Calculated properties

PBEsol predicts that a Li₂GeO₃(110) slab (Cmc2₁) (9.5 Å thick film) has an EA of 2.52 eV.
PBEsol predicts that a Cu(001) slab (Fm3̄m) (10.7 Å thick film) has a surface energy per unit area of 1.78 J m⁻². Measurements on Cu (fcc, Fm-3m) find a mean surface energy of 1.7 J/m².
PBEsol predicts that the neutral point defect v_F (site 2 of 3) in ordered Mg₀.₇₅Zn₀.₂₅F₂ (Immm) (supercell of 36 atoms) has a calculated largest spacing between adjacent energy levels near the Fermi level of 3.298 eV and a calculated energy separation between the highest filled and lowest empty states of 0.507 eV.
optB88-vdW predicts that the neutral point defect v_Si in LuSi₂ (P6/mmm) (Si-rich limit, 36-atom supercell) (remark: doubtful: it includes the strain energy of another functional's geometry) has a formation energy E_f of -1.50 eV.
LDA gives a sheet of SnSSe (P-3m1) (2 layers) an ionisation energy of 6.20 eV.
PBE predicts that the (001) surface plane of ferrite (Fe) (5.7 Å thick film) has a net spin moment of 2.73 μB/atom.
PBE+D3(BJ) predicts that a sheet of TaSn2S3Se3 (Cm) (2 layers) has a mean distance to the closest neighbouring atom of 2.567 angstrom, a separation of the outermost nuclei along the surface normal of 9.185 angstrom and an average interlayer spacing of 5.897 angstrom.
WC predicts that a face-centered cubic Co(111) slab (12.2 Å thick film) has a workfunction of 5.16 eV. Measurements on Co (fcc, Fm-3m) find a work function of 5 eV.
PBE predicts that the point defect Sn_Ga in GaP (I4̄m2) (6.25% Sn-doped, under +2.4% (001) epitaxial strain) has a unit-cell edge length a of 3.985 angstrom, a lattice parameter c of 5.453 angstrom, an average distance from the dopant site to its 4 nearest neighbors of 2.569 angstrom and a lattice volume change on a per-atom basis of 1.117 %.
HSE06@PBE gives a 2D sheet of ZrSSe (P3m1) (thickness 1 layer) a calculated energy band gap of 1.50 eV. Experimentally, bulk ZrSSe (alloy, P-3m1) has a band gap of 1.32 eV (optical absorption).
PBEsol predicts that Cd substituting for Ga in In3GaN4 (Pm) (1 in 4) has a unit-cell edge length a of 5.616 angstrom, a b of 3.472 angstrom, a lattice parameter c of 5.989 angstrom, an average distance from the dopant site to its 4 nearest neighbors of 2.245 angstrom and a lattice volume change on a per-atom basis of 1.946 %.
PBEsol gives Hf2Zr2C3N (R-3m) a density of electronic states g(E) within roughly 0.4 eV on either side of the Fermi level of 0.159 states/eV per atom.